Computed values

DFT-r2SCAN run on BaAu2Ge (P63/mmc) finished: average volume per atom = 25.9 Å3/atom
AM05 run on NiAs-type AlAs, -1% biaxial strain parallel to (0001) finished: average volume per atom = 17.9 Å3/atom [experiment: unstrained AlAs (F-43m): volume = 22.67 Å³/atom (diffraction)]
SG4 run on Hg2SiS4 (I-42m) finished: average volume per atom = 24.1 Å3/atom
DFT-HSE06 run on tetragonal C4Cr4Mo2NbZr (I4mm), under 2.5 GPa pressure finished: average volume per atom = 11.2 Å3/atom
DFT-r2SCAN run on tetragonal Ag2S4SnZn (P-42c) finished: average volume per atom = 22.9 Å3/atom
PET-MAD-S 1.6 (machine-learned potential) run on GaBPAs (R3m), +2.4% biaxial strain in the (0001) plane finished: average volume per atom = 17.5 Å3/atom
PET-OMAD-S (machine-learned potential) run on tetragonal Ag5Cu3 (I4mm), -2% [100] uniaxial strain finished: average volume per atom = 14.6 Å3/atom
HSE06+D3 run on monoclinic C22H16N2 (P2_1/c) finished: average volume per atom = 10.2 Å3/atom [experiment: volume = 10.29 Å³/atom (120 K, diffraction)]
DFT-r2SCAN run on tetragonal AuCr2Ni (P4/mmm), -1.2% [110] uniaxial strain finished: average volume per atom = 14.0 Å3/atom
r²SCAN+D3(BJ)-ATM run on TiZnSn (P63/mmc) finished: average volume per atom = 17.6 Å3/atom
DFT-PBEsol run on triclinic ClHgI3In2Pb (P1), 40% unlike-species pairs, P1 ordering finished: average volume per atom = 34.3 Å3/atom
TM run on AuInSe2 (I-42d) finished: average volume per atom = 27.3 Å3/atom
DFT-r2SCAN run on PbZn2SeTe2 (P3m1) finished: average volume per atom = 31.3 Å3/atom
DFT-r2SCAN run on cubic H6LiRb2Sc (Fm-3m) finished: average volume per atom = 15.2 Å3/atom
DFT-r2SCAN run on monoclinic ordered Zr0.8Ti0.2S (C2/m) finished: average volume per atom = 19.2 Å3/atom
DFT-PBEsol run on tetragonal Co4GaSc5 (P4/mmm), +1.6% [100] uniaxial strain finished: average volume per atom = 15.4 Å3/atom
DFT-PBEsol run on rhombohedral BrI6Rb (R-3m) finished: average volume per atom = 45.9 Å3/atom
rVV10 run on monoclinic C2HgN2Se2 (P2_1/c), -2% [010] uniaxial strain finished: average volume per atom = 21.4 Å3/atom
DFT-r2SCAN run on hexagonal MoN6TaW4 (P-6m2), +3% biaxial strain parallel to (11-20) finished: average volume per atom = 10.8 Å3/atom
DFT-r2SCAN run on Ti2Te3 (R-3), -3% biaxial strain in the (10-10) plane finished: average volume per atom = 24.3 Å3/atom
DFT-HSE06 run on tetragonal Cu2HgS4Ti (I-42m) finished: average volume per atom = 20.4 Å3/atom
DFT-PBEsol run on tetragonal BMo finished: average volume per atom = 10.2 Å3/atom [experiment: volume = 10.23 Å³/atom (diffraction)]
GFN1-xTB (tight binding) run on orthorhombic AlAs3Ga4P2 (Imm2), +2.4% biaxial strain parallel to (010) finished: average volume per atom = 23.8 Å3/atom
DFT-HSE06 run on Rh5Cu2 (Immm), +2.4% uniaxial strain along [001] finished: average volume per atom = 13.3 Å3/atom